DFT results

At the PBE level, ZnTe [P-43m, cubic] shows a volume of 29.5 Å³ per atom. As measured, ZnTe (F-43m) has a volume of 28.22 Å³/atom (diffraction).

According to HSE06, CsAlTe2 [I4/mcm, tetragonal] has a calculated energy band gap of 2.78 eV.

At the r2SCAN+U level, Ba3MnRu2O9 [R-3m, rhombohedral] shows a volume of 13.7 Å³ per atom.

At the r2SCAN level, CuMnTe2 [Pna21] shows a site magnetic moment (max.) of 4.20 Bohr magnetons, a saturation magnetisation μ_0M_s of 0.42 T, an absolute DOS spin polarization at EF of 100 % and a FM stabilisation energy against the most favourable competing order of 57.4 meV per magnetic atom.

At the r2SCAN level, Cu3ScS3 [C2/m] shows a magnetic moment of 0.00 μB per atom.

According to r2SCAN+U, MgCoO(AsO4) [C2/c, monoclinic] has an E_form of -1.79 eV per atom.

At the r2SCAN+rVV10 level, Cs2TcBr5 [P4/mmm] shows a ρ of 4.16 g/cm³, a formation energy ΔEcp relative to the most competing phases of 93 meV per atom and a cohesive energy of 3.27 eV per atom.

At the r2SCAN+rVV10 level, KCu4Br5 [I-4, tetragonal] shows a volume of 25.4 Å³ per atom.

At the r2SCAN+rVV10 level, Mn3Hg13S4 [C2/m, monoclinic] shows a ρ of 10.73 g/cm³, a cohesive energy of 1.94 eV per atom and a DOS at the Fermi level of 0.30 per eV per atom.

According to r2SCAN, Y3ZrRh4 [P4/mmm, tetragonal] has a ρ of 8.23 g/cm³, a formation energy ΔEcp relative to the most competing phases of 8 meV per atom, a cohesive energy of 5.84 eV per atom and a DOS at the Fermi level of 0.50 per eV per atom.

According to r2SCAN+U+V (U and V by linear response), Li3Fe2V3O8 [P-1, triclinic] has a highest r2SCAN+U+V on-site magnetic moment of 3.45 Bohr magnetons.

At the r2SCAN level, Li4SnS4 [I222, orthorhombic] shows a magnetic moment of 0.00 μB per atom.